{"compound": "CoCaOS", "space_group": "Cmc2₁", "system": "point defect Coᵢ (q = 0), supercell size: 32 atoms", "method": "BEEF-vdW", "remark": "doubtful: the moment doesn't fit the electron count, so bands are partly filled on this k-mesh", "M_tot per cell [Bohr magnetons]": 2.649, "highest spin magnetic moment among all atomic sites [Bohr magnetons]": 2.152}
{"compound": "HgCd₂O₃", "space_group": "Imm2", "method": "SevenNet-0 (machine-learned potential)", "G_Hill [GPa]": 14.32, "E_VRH [GPa]": 40.64, "ν_VRH": 0.419, "longitudinal acoustic velocity (polycrystalline average) [km s⁻¹]": 3.700, "polycrystalline transverse sound velocity [km s⁻¹]": 1.383, "ΘD (elastic) [K]": 180.0}
{"compound": "PtFe₃", "space_group": "I4/mmm", "method": "r2SCAN", "volume [Å^3/atom]": 13.1, "experiment": "PtFe3 (Pm-3m): volume 12.97 Å³/atom (diffraction)"}
{"compound": "Ti5Ni7", "space_group": "P-3m1", "system": "Al substituting for Ni (12-fold site), 1 in 21", "method": "r2SCAN", "electronic density of states near the Fermi level (within about 0.4 eV) [states/eV per atom]": 1.132}
{"compound": "Ni₃RuLa₂", "space_group": "R-3m", "system": "point defect Ca_La, site fraction 1/8", "method": "HSE06", "substitutional energy [eV]": 0.70}
{"compound": "TaInBaO₅", "space_group": "C2/c", "system": "(110) slab, 11.0 Å thick film", "method": "r2SCAN", "surface energy σ [J/m2]": 0.81}
{"compound": "SrPtH4", "space_group": "Immm", "system": "(001) surface, 10.5 Å film", "method": "HSEsol", "ionization energy [eV]": 6.68}
{"compound": "Zn₃Cu₂Sc₃", "space_group": "P-62m", "system": "point defect Hg_Zn, site fraction 1/9", "method": "r2SCAN+SOC", "electronic density of states near the Fermi level (within about 0.4 eV) [states/eV per atom]": 0.728}
{"compound": "ordered AlP₀.₅Sb₀.₅", "space_group": "R3m", "system": "(11-20) slab, 8.2 Å thick film", "method": "PBEsol", "surface energy σ [J/m2]": 0.62}
{"compound": "SnPdBa", "space_group": "P2₁3", "system": "(001) slab, 7.1 Å thick film", "method": "r2SCAN", "remark": "doubtful: it includes the strain energy of another functional's geometry", "surface energy σ [J/m2]": 0.77}
{"compound": "ordered Ga₀.₅Al₂.₅N₂P", "space_group": "P3m1", "system": "point defect Gaᵢ (q = 0), 36 atoms per supercell, pure elements as reference", "method": "PET-OMat-S (machine-learned potential)", "defect formation energy [eV]": 3.21}
{"compound": "AgHgF6", "space_group": "P-1", "method": "SOGGA11", "electronic density of states near the Fermi level (within about 0.4 eV) [states/eV per atom]": 0.267}
{"compound": "AlPtNb₆", "space_group": "Pm-3", "system": "point defect Nb_Al (q = 0), 32 atoms per supercell, pure elements as reference", "method": "PBEsol", "defect formation energy [eV]": 0.72}
{"compound": "Mo₃Zr₂Ge₄", "space_group": "P2₁/c", "system": "(100) slab, 12.8 Å thick film", "method": "vdW-DF2", "remark": "doubtful: it includes the strain energy of another functional's geometry", "surface energy σ [J/m2]": 1.09}
{"compound": "SrIr2As2", "space_group": "I4/mmm", "system": "(100) surface, 8.1 Å film", "method": "LDA", "remark": "doubtful: it includes the strain energy of another functional's geometry", "surface energy σ [J/m2]": 1.31}
{"compound": "Al₁₁RhCa", "space_group": "P-1", "system": "point defect V_Al (q = 0) (next to 9 Al, 2 Ca and 1 Rh), supercell size: 26 atoms", "method": "r2SCAN", "average displacement of first-nearest-neighbor atoms away from the defect site [angstrom]": -0.036, "max. displacement of host atoms [angstrom]": 0.241}
{"compound": "Ga₂Ba₃", "system": "(110) surface slab, ~12 Å thick, outermost Ba replaced by Ca", "method": "PBEsol", "vacuum work function [eV]": 2.57}
{"compound": "Al6Ge5", "space_group": "R-3c", "system": "Br substituting for Ge (4-fold site), 1 in 20", "method": "PET-OMAD-S (machine-learned potential)", "substitutional energy [eV]": -0.01}
{"compound": "ordered MoS₀.₅Se₀.₅Te", "space_group": "Cm", "method": "r2SCAN", "CBM effective mass [m_e]": 0.56}
{"compound": "SnGe₂Se₂Te", "space_group": "Cmc2₁", "system": "(110) slab, 17.1 Å thick film", "method": "HSEsol", "calculated band gap Eg [eV]": 1.14}
{"compound": "ordered Sr₂AlGeAs₀.₅P₀.₅", "space_group": "Pm", "method": "r2SCAN+D3(BJ)", "remark": "doubtful: it includes the strain energy of another functional's geometry", "enthalpy of mixing ΔH_mix from the P21/m end members Sr₂AlGeP and Sr₂AlGeAs [meV atom⁻¹]": 0.492}
{"compound": "PdEuKO₃", "space_group": "C2/m", "system": "(100) slab, 6.3 Å thick film", "method": "SevenNet-0 (machine-learned potential)", "surface energy σ [J/m2]": 0.49}
{"compound": "Pt₃TiTe₈", "space_group": "P-3m1", "system": "point defect V_Te (q = 0) (site 1 of 4), 36 atoms per supercell, pure elements as reference", "method": "MACE-MPA-0 (machine-learned potential)", "remark": "doubtful: it includes the strain energy of another functional's geometry", "defect formation energy [eV]": 1.43}
{"compound": "Zr₄AsN₂S", "space_group": "P-6m2", "system": "(11-20) slab, 5.1 Å thick film", "method": "r2SCAN+D3(BJ)", "vacuum work function [eV]": 3.43}
{"compound": "GdH₂O₂Cl", "space_group": "P2₁/m", "system": "point defect Zr_Gd, site fraction 1/4", "method": "PBEsol", "substitutional energy [eV]": 2.26}
{"compound": "Ru₂PbO₆", "space_group": "P-31m", "system": "(10-11) slab, 13.4 Å thick film", "method": "r2SCAN", "surface energy σ [J/m2]": 0.51}
{"compound": "NiRu₄Hf₅", "space_group": "P4/mmm", "method": "r2SCAN+rVV10", "ΔHf [eV atom⁻¹]": -0.75}
{"compound": "GaZn₂CuSe₄", "space_group": "R3m", "system": "point defect Zn_Cu (q = 0), 32 atoms per supercell, pure elements as reference", "method": "PBEsol", "defect formation energy [eV]": -0.63}
{"compound": "D022 NbAl3", "space_group": "I4/mmm", "system": "As substituting for Nb, 11.1% As", "method": "r2SCAN", "electronic density of states near the Fermi level (within about 0.4 eV) [states/eV per atom]": 0.203}
{"compound": "Mo₅Ta₂", "space_group": "R-3m", "system": "(10-11) slab, 7.6 Å thick film", "method": "MGGAC", "vacuum work function [eV]": 4.05}
{"compound": "ordered Rb₀.₅K₀.₅Mg₃CdP₃", "space_group": "Fmm2", "method": "HSE06", "volume [Å^3/atom]": 24.4}
{"compound": "AgSr₂GeSi₂", "space_group": "Fmmm", "method": "r2SCAN", "cell parameter a [angstrom]": 8.538, "unit-cell parameter b [angstrom]": 9.283, "lattice constant c [angstrom]": 14.74}